Fe5Pt4Ni (P4/mmm), +1.5% uniaxial strain along [001], other dimensions held by DFT-HSE06 → net magnetic moment μ 1.92 Bohr magnetons per atom
L10 NiPt (P4/mmm), +2.4% biaxial strain in the (100) plane by DFT (LDA) → net magnetic moment μ 0.34 Bohr magnetons per atom [lab value: unstrained NiPt (disordered, Fm-3m): saturation moment per atom 0.25 μB (disordered, vibrating sample magnetometer)]
MnRhCoGe (F-43m) by r²SCAN-L → net magnetic moment μ 1.25 Bohr magnetons per atom [lab value: saturation moment per atom 1.225 μB (LiMgPdSn-type (Y-type) cubic Heusler, 5 K, vibrating sample magnetometry up to 50 kOe)]
hexagonal ZnNi$_5$ (P6/mmm, No. 191) by DFT-PBEsol → net magnetic moment μ 0.21 Bohr magnetons per atom
orthorhombic VRuCoNi (Pmmm, No. 47) by AM05 → net magnetic moment μ 0.15 Bohr magnetons per atom
orthorhombic RbNaMnF$_5$ (Pmmm, No. 47) by DFT-PBEsol → net magnetic moment μ 0.50 Bohr magnetons per atom
CuCr2Te4 (Fd-3m), spins tetrahedral by DFT-HSE06 → net magnetic moment μ 0.00 Bohr magnetons per atom [lab value: CuCr2Te4 (normal spinel, Fd-3m): saturation moment per atom 0.704 μB]
monoclinic CoGeO$_2$ (Cm, No. 8), at the lattice parameters of MnGeO$_2$ by r²SCAN+rVV10 → net magnetic moment μ 0.00 Bohr magnetons per atom
monoclinic BaVI$_4$ (P2/m, No. 10), 120° spiral magnetic order by rev-vdW-DF2 → net magnetic moment μ 0.00 Bohr magnetons per atom
trigonal KFeO$_6$I (P312, No. 149), under 5 GPa by LDA+U (remark: doubtful: it relaxed to a cell whose proportions differ from the given one's by over 8%) → net magnetic moment μ 0.44 Bohr magnetons per atom
monoclinic FePt$_2$Ni$_4$ (C2/m, No. 12) by DFT-PBEsol → net magnetic moment μ 0.87 Bohr magnetons per atom
trigonal MgMoF$_6$ (P$\bar{3}$1c, No. 163), ε$_{biax}$ = -1.6% in the (0001) plane by DFT-r2SCAN → net magnetic moment μ 0.25 Bohr magnetons per atom
CdMnSe2 (Cm) by DFT-HSE06 → net magnetic moment μ 0.00 Bohr magnetons per atom
V3Mn2ReCo3Pt3 (P-1), +1.5% biaxial strain in the (100) plane by DFT-PBEsol (remark: doubtful) → net magnetic moment μ 0.28 Bohr magnetons per atom
tetragonal MnAgIn$_2$Te$_4$ (I$\bar{4}$2m, No. 121), ε$_{biax}$ = -3% in the (001) plane by DFT-PBEsol → net magnetic moment μ 0.52 Bohr magnetons per atom
trigonal RbCrSe$_2$O$_8$ (P$\bar{3}$, No. 147), 120° spiral magnetic order by PBEsol+U → net magnetic moment μ 0.00 Bohr magnetons per atom